{"formula": "tetragonal Ga3ZnCo4", "sg": "P4/mmm, #123", "xc": "DFT-HSE06", "single-crystal elastic constant C33 [GPa]": 305.9, "single-crystal elastic constant C44 [GPa]": 125.5, "Poisson's ratio (Voigt–Reuss–Hill average)": 0.262, "polycrystalline longitudinal elastic wave velocity v_l [km s⁻¹]": 6.061, "polycrystalline transverse sound velocity [km s⁻¹]": 3.440, "Θ_D (elastic) [K]": 505.0}
{"formula": "Ca4SbSe2Cl", "sg": "I4/mmm", "xc": "DFT-PBEsol", "single-crystal elastic constant C33 [GPa]": 86.17, "single-crystal elastic constant C44 [GPa]": 21.29, "Poisson's ratio (Voigt–Reuss–Hill average)": 0.235, "polycrystalline longitudinal elastic wave velocity v_l [km s⁻¹]": 4.677, "polycrystalline transverse sound velocity [km s⁻¹]": 2.754, "Θ_D (elastic) [K]": 303.8}
{"formula": "rhombohedral Cu3Na2RbP2", "sg": "R-3m, #166", "xc": "DFT-r2SCAN", "single-crystal elastic constant C33 [GPa]": 46.46, "single-crystal elastic constant C44 [GPa]": 32.16, "Poisson's ratio (Voigt–Reuss–Hill average)": 0.242, "polycrystalline longitudinal elastic wave velocity v_l [km s⁻¹]": 4.067, "polycrystalline transverse sound velocity [km s⁻¹]": 2.374, "Θ_D (elastic) [K]": 287.0}
{"formula": "tetragonal Zn2AuCaGe", "sg": "I4mm, #107", "xc": "DFT-r2SCAN", "single-crystal elastic constant C33 [GPa]": 138.7, "single-crystal elastic constant C44 [GPa]": 30.11, "Poisson's ratio (Voigt–Reuss–Hill average)": 0.323, "polycrystalline longitudinal elastic wave velocity v_l [km s⁻¹]": 3.995, "polycrystalline transverse sound velocity [km s⁻¹]": 2.044, "Θ_D (elastic) [K]": 254.3}
{"formula": "rhombohedral GaAlAg2O4", "sg": "R-3m, #166", "xc": "DFT-r2SCAN", "single-crystal elastic constant C33 [GPa]": 478.8, "single-crystal elastic constant C44 [GPa]": 15.15, "Poisson's ratio (Voigt–Reuss–Hill average)": 0.351}
{"formula": "Y3PdIn5", "sg": "P-62m", "xc": "DFT-r2SCAN", "single-crystal elastic constant C33 [GPa]": 124.1, "single-crystal elastic constant C44 [GPa]": 62.56, "Poisson's ratio (Voigt–Reuss–Hill average)": 0.239, "polycrystalline longitudinal elastic wave velocity v_l [km s⁻¹]": 4.399, "polycrystalline transverse sound velocity [km s⁻¹]": 2.575, "Θ_D (elastic) [K]": 294.6}
{"formula": "tetragonal NiAu5As", "sg": "P4/mmm, #123", "xc": "HISS", "remark": "doubtful: it relaxed to a cell whose proportions differ from the given one's by over 8%", "single-crystal elastic constant C33 [GPa]": 133.3, "single-crystal elastic constant C44 [GPa]": 24.44, "Poisson's ratio (Voigt–Reuss–Hill average)": 0.425, "polycrystalline longitudinal elastic wave velocity v_l [km s⁻¹]": 3.099, "polycrystalline transverse sound velocity [km s⁻¹]": 1.117, "Θ_D (elastic) [K]": 145.1}
{"formula": "SrCuSn", "sg": "P63/mmc", "xc": "DFT-r2SCAN", "single-crystal elastic constant C33 [GPa]": 60.66, "single-crystal elastic constant C44 [GPa]": 25.13, "Poisson's ratio (Voigt–Reuss–Hill average)": 0.320, "polycrystalline longitudinal elastic wave velocity v_l [km s⁻¹]": 3.706, "polycrystalline transverse sound velocity [km s⁻¹]": 1.909, "Θ_D (elastic) [K]": 211.4}
{"formula": "Zr2GeC MAX phase", "sg": "P63/mmc, #194", "xc": "DFT-PBEsol", "single-crystal elastic constant C33 [GPa]": 266.0, "single-crystal elastic constant C44 [GPa]": 107.5, "Poisson's ratio (Voigt–Reuss–Hill average)": 0.250, "polycrystalline longitudinal elastic wave velocity v_l [km s⁻¹]": 6.383, "polycrystalline transverse sound velocity [km s⁻¹]": 3.688, "Θ_D (elastic) [K]": 482.4}
{"formula": "trigonal Al3RhNi2", "sg": "P3m1, #156", "xc": "DFT-PBEsol", "single-crystal elastic constant C33 [GPa]": 339.6, "single-crystal elastic constant C44 [GPa]": 63.30, "Poisson's ratio (Voigt–Reuss–Hill average)": 0.303, "polycrystalline longitudinal elastic wave velocity v_l [km s⁻¹]": 6.233, "polycrystalline transverse sound velocity [km s⁻¹]": 3.317, "Θ_D (elastic) [K]": 468.8}
{"formula": "tetragonal Sc2BeSiN4", "sg": "I-42m, #121", "xc": "DFT-HSE06", "single-crystal elastic constant C33 [GPa]": 267.7, "single-crystal elastic constant C44 [GPa]": 51.56, "Poisson's ratio (Voigt–Reuss–Hill average)": 0.357, "polycrystalline longitudinal elastic wave velocity v_l [km s⁻¹]": 8.458, "polycrystalline transverse sound velocity [km s⁻¹]": 3.987, "Θ_D (elastic) [K]": 594.8}
{"formula": "tetragonal KLaF4", "sg": "P4/mmm, #123", "case": "on the lattice of LaAgF4", "xc": "PBEsol+U+D3(BJ)", "single-crystal elastic constant C33 [GPa]": 102.2, "single-crystal elastic constant C44 [GPa]": 25.15, "Poisson's ratio (Voigt–Reuss–Hill average)": 0.327, "polycrystalline longitudinal elastic wave velocity v_l [km s⁻¹]": 5.264, "polycrystalline transverse sound velocity [km s⁻¹]": 2.667, "Θ_D (elastic) [K]": 358.2}
{"formula": "Sr2MgH6", "sg": "P-3m1", "xc": "DFT-r2SCAN", "single-crystal elastic constant C33 [GPa]": 93.73, "single-crystal elastic constant C44 [GPa]": 40.72, "Poisson's ratio (Voigt–Reuss–Hill average)": 0.172, "polycrystalline longitudinal elastic wave velocity v_l [km s⁻¹]": 5.635, "polycrystalline transverse sound velocity [km s⁻¹]": 3.545, "Θ_D (elastic) [K]": 506.7}
{"formula": "tetragonal InPd2Hf", "sg": "P4/mmm, #123", "xc": "DFT-PBEsol", "single-crystal elastic constant C33 [GPa]": 192.9, "single-crystal elastic constant C44 [GPa]": 58.30, "Poisson's ratio (Voigt–Reuss–Hill average)": 0.404, "polycrystalline longitudinal elastic wave velocity v_l [km s⁻¹]": 4.045, "polycrystalline transverse sound velocity [km s⁻¹]": 1.621, "Θ_D (elastic) [K]": 211.4, "experimental value": "InPd2Hf (Heusler, Fm-3m): Debye temperature 243 K (ceramic, calorimetric, specific heat)"}
{"formula": "FeCoNi4Zn2C2", "sg": "I4/mmm", "xc": "DFT-PBEsol", "single-crystal elastic constant C33 [GPa]": 492.5, "single-crystal elastic constant C44 [GPa]": 91.64, "Poisson's ratio (Voigt–Reuss–Hill average)": 0.311, "polycrystalline longitudinal elastic wave velocity v_l [km s⁻¹]": 6.670, "polycrystalline transverse sound velocity [km s⁻¹]": 3.492, "Θ_D (elastic) [K]": 536.6}
{"formula": "hexagonal TiHfAsP", "sg": "P63mc, #186", "xc": "DFT-r2SCAN", "single-crystal elastic constant C33 [GPa]": 250.6, "single-crystal elastic constant C44 [GPa]": 130.8, "Poisson's ratio (Voigt–Reuss–Hill average)": 0.230, "polycrystalline longitudinal elastic wave velocity v_l [km s⁻¹]": 5.738, "polycrystalline transverse sound velocity [km s⁻¹]": 3.397, "Θ_D (elastic) [K]": 431.5}
{"formula": "rhombohedral ScOF", "sg": "R-3m, #166", "xc": "DFT-PBEsol", "single-crystal elastic constant C33 [GPa]": 174.8, "single-crystal elastic constant C44 [GPa]": 104.4, "Poisson's ratio (Voigt–Reuss–Hill average)": 0.318, "polycrystalline longitudinal elastic wave velocity v_l [km s⁻¹]": 7.665, "polycrystalline transverse sound velocity [km s⁻¹]": 3.964, "Θ_D (elastic) [K]": 599.4}
{"formula": "hexagonal CoRuNb", "sg": "P63/mmc, #194", "xc": "DFT-PBEsol", "single-crystal elastic constant C33 [GPa]": 465.7, "single-crystal elastic constant C44 [GPa]": 76.38, "Poisson's ratio (Voigt–Reuss–Hill average)": 0.321, "polycrystalline longitudinal elastic wave velocity v_l [km s⁻¹]": 6.317, "polycrystalline transverse sound velocity [km s⁻¹]": 3.245, "Θ_D (elastic) [K]": 455.4}
{"formula": "trigonal Ga2ZnPt2", "sg": "P-3m1, #164", "xc": "DFT-r2SCAN", "single-crystal elastic constant C33 [GPa]": 258.4, "single-crystal elastic constant C44 [GPa]": 47.45, "Poisson's ratio (Voigt–Reuss–Hill average)": 0.358, "polycrystalline longitudinal elastic wave velocity v_l [km s⁻¹]": 4.247, "polycrystalline transverse sound velocity [km s⁻¹]": 1.998, "Θ_D (elastic) [K]": 264.9}
{"formula": "trigonal Bi2CaO6", "sg": "P-31m, #162", "xc": "WC", "single-crystal elastic constant C33 [GPa]": 78.70, "single-crystal elastic constant C44 [GPa]": 39.83, "Poisson's ratio (Voigt–Reuss–Hill average)": 0.293, "polycrystalline longitudinal elastic wave velocity v_l [km s⁻¹]": 4.413, "polycrystalline transverse sound velocity [km s⁻¹]": 2.389, "Θ_D (elastic) [K]": 321.7}
{"formula": "rhombohedral Bi2CaLi2Na2", "sg": "R-3m, #166", "xc": "DFT-PBEsol", "single-crystal elastic constant C33 [GPa]": 42.15, "single-crystal elastic constant C44 [GPa]": 16.92, "Poisson's ratio (Voigt–Reuss–Hill average)": 0.208, "polycrystalline longitudinal elastic wave velocity v_l [km s⁻¹]": 3.293, "polycrystalline transverse sound velocity [km s⁻¹]": 1.999, "Θ_D (elastic) [K]": 221.8}
{"formula": "tetragonal Pt2Cr2TiTa3", "sg": "I4mm, #107", "xc": "DFT-PBEsol", "single-crystal elastic constant C33 [GPa]": 304.9, "single-crystal elastic constant C44 [GPa]": 65.43, "Poisson's ratio (Voigt–Reuss–Hill average)": 0.381, "polycrystalline longitudinal elastic wave velocity v_l [km s⁻¹]": 4.619, "polycrystalline transverse sound velocity [km s⁻¹]": 2.026, "Θ_D (elastic) [K]": 275.4}
{"formula": "rhombohedral SnCaCl6", "sg": "R-3, #148", "xc": "DFT (LDA)", "single-crystal elastic constant C33 [GPa]": 54.19, "single-crystal elastic constant C44 [GPa]": 20.89, "Poisson's ratio (Voigt–Reuss–Hill average)": 0.314, "polycrystalline longitudinal elastic wave velocity v_l [km s⁻¹]": 4.202, "polycrystalline transverse sound velocity [km s⁻¹]": 2.187, "Θ_D (elastic) [K]": 252.6}
{"formula": "YZn2Al", "sg": "P63/mmc", "xc": "DFT-HSE06", "single-crystal elastic constant C33 [GPa]": 100.1, "single-crystal elastic constant C44 [GPa]": 59.78, "Poisson's ratio (Voigt–Reuss–Hill average)": 0.238, "polycrystalline longitudinal elastic wave velocity v_l [km s⁻¹]": 5.050, "polycrystalline transverse sound velocity [km s⁻¹]": 2.962, "Θ_D (elastic) [K]": 365.3}
{"formula": "Rb5CuO2Te", "sg": "P4/mmm", "xc": "DFT-r2SCAN", "single-crystal elastic constant C33 [GPa]": 43.14, "single-crystal elastic constant C44 [GPa]": 6.44, "Poisson's ratio (Voigt–Reuss–Hill average)": 0.314, "polycrystalline longitudinal elastic wave velocity v_l [km s⁻¹]": 3.093, "polycrystalline transverse sound velocity [km s⁻¹]": 1.610, "Θ_D (elastic) [K]": 167.3}
{"formula": "rhombohedral Mo2Ta2Nb3", "sg": "R-3m, #166", "case": "on the lattice of Nb3Ru2Mo2", "xc": "DFT-r2SCAN", "single-crystal elastic constant C33 [GPa]": 362.5, "single-crystal elastic constant C44 [GPa]": 95.26, "Poisson's ratio (Voigt–Reuss–Hill average)": 0.391, "polycrystalline longitudinal elastic wave velocity v_l [km s⁻¹]": 5.431, "polycrystalline transverse sound velocity [km s⁻¹]": 2.295, "Θ_D (elastic) [K]": 307.2}
{"formula": "tetragonal Al3ZnCo4", "sg": "P4/mmm, #123", "case": "on the lattice of Co4ZnGa3", "xc": "DFT-HSE06", "single-crystal elastic constant C33 [GPa]": 312.4, "single-crystal elastic constant C44 [GPa]": 144.3, "Poisson's ratio (Voigt–Reuss–Hill average)": 0.202, "polycrystalline longitudinal elastic wave velocity v_l [km s⁻¹]": 7.089, "polycrystalline transverse sound velocity [km s⁻¹]": 4.330, "Θ_D (elastic) [K]": 631.4}
{"formula": "tetragonal Al2CdTe4", "sg": "P-42m, #111", "case": "on the lattice of ZnAl2Te4", "xc": "DFT-HSE06", "single-crystal elastic constant C33 [GPa]": 53.15, "single-crystal elastic constant C44 [GPa]": 22.84, "Poisson's ratio (Voigt–Reuss–Hill average)": 0.306, "polycrystalline longitudinal elastic wave velocity v_l [km s⁻¹]": 3.602, "polycrystalline transverse sound velocity [km s⁻¹]": 1.903, "Θ_D (elastic) [K]": 202.1}
{"formula": "tetragonal AlZn4Hf5", "sg": "P4/mmm, #123", "xc": "DFT-r2SCAN", "single-crystal elastic constant C33 [GPa]": 132.8, "single-crystal elastic constant C44 [GPa]": 85.65, "Poisson's ratio (Voigt–Reuss–Hill average)": 0.350, "polycrystalline longitudinal elastic wave velocity v_l [km s⁻¹]": 4.029, "polycrystalline transverse sound velocity [km s⁻¹]": 1.935, "Θ_D (elastic) [K]": 248.0}
{"formula": "Ti2V2Si4As3P", "sg": "I4mm", "xc": "DFT-r2SCAN", "single-crystal elastic constant C33 [GPa]": 315.9, "single-crystal elastic constant C44 [GPa]": 98.06, "Poisson's ratio (Voigt–Reuss–Hill average)": 0.198, "polycrystalline longitudinal elastic wave velocity v_l [km s⁻¹]": 7.477, "polycrystalline transverse sound velocity [km s⁻¹]": 4.588, "Θ_D (elastic) [K]": 615.3}
{"formula": "trigonal WTiS2Se2", "sg": "P-3m1, #164", "xc": "rVV10", "single-crystal elastic constant C33 [GPa]": 56.49, "single-crystal elastic constant C44 [GPa]": 17.49, "Poisson's ratio (Voigt–Reuss–Hill average)": 0.227}
{"formula": "rhombohedral Bi2LiK2Rb3", "sg": "R-3m, #166", "xc": "DFT-r2SCAN", "single-crystal elastic constant C33 [GPa]": 29.15, "single-crystal elastic constant C44 [GPa]": 2.29, "Poisson's ratio (Voigt–Reuss–Hill average)": 0.299}